DFT results

PBEsol predicts that NbV2Ge6 (space group C222) (-2.25% biaxial strain in the (010) plane) has a density of states within about 0.2 eV of the Fermi level of 0.532 states/eV per atom, an energy relative to the unstrained cell of 18.72 meV/atom and a mean in-plane stress, positive in tension of -9.200 GPa.
In experiments on MgS (Fm-3m), the volume is 17.61 Å³/atom (diffraction). LDA predicts that MgS (space group P63mc) has a volume of 22 Å³ per atom.
HSE06 gives Fe6InSb (space group P4/mmm) (+3.6% biaxial strain in the (001) plane) a calculated band gap of 0.0 eV.
r²SCAN gives Hg2SnSiAs4 (space group Aem2) (remark: doubtful: it includes the strain energy of another functional's geometry) an energy relative to the I-4 order of 49.24 meV/atom.
r2SCAN-L predicts that Nb3Pb2 (space group P4/mbm) has a calculated band gap of 0.0 eV.
LDA gives RuTi2O6 (space group P312) (on the lattice of TaTi2O6) a density of states within about 0.2 eV of the Fermi level of 0.478 states/eV per atom, a spin polarisation near the Fermi level of -40.47 % and a largest spin moment on one atom of 1.127 μB.
r2SCAN-L predicts that NbAg3 (space group P4/nmm) (-1% uniaxial strain along [001]) has a density of states within about 0.2 eV of the Fermi level of 0.453 states/eV per atom.
WC gives ZrTa3C4 (space group C2/m) (remark: doubtful: it includes the strain energy of another functional's geometry) a formation energy of -0.8 eV per atom.